Computed values

GGA-PBEsol run on In₂BN₂P [#44] finished: mean atomic volume = 14.1 Å³ per atom
optB88-vdW run on AlAgS₂ [#33] finished: calculated band-gap energy = 2.10 eV [experimental value: AlAgS2 (I-42d): band gap = 3.19 eV (the energy of the direct band-edge exciton, at 300 K, by thermoreflectance spectroscopy, on a single crystal)]
HSE run on Li2SiSe3 [Cc] finished: mean atomic volume = 22.9 Å³ per atom
GGA-PBEsol run on TaTiSi2As2 [P4mm] finished: bulk elastic modulus = 155 GPa